Within WC, LaScAs (P4/nmm) is found to have an enthalpy of formation of -1.06 eV atom⁻¹.
WMoRu3Ag3 (Amm2) was studied in PET-OMAD-S (machine-learned potential), where its enthalpy of formation equals 0.40 eV atom⁻¹.
Within PET-OMat-S (machine-learned potential), AuNb3Ta (Cmmm, #65) is found to have an enthalpy of formation of -0.07 eV atom⁻¹.
As measured, V2AlC (P63/mmc) has a formation enthalpy of -188 kJ/mol, or -0.488 eV per atom (give or take 0.037, at 298 K, from a reaction's equilibrium temperature). vanadium aluminium carbide MAX phase was studied in DFT-LDA (remark: doubtful: it includes the strain energy of another functional's geometry), where its enthalpy of formation equals -0.59 eV atom⁻¹.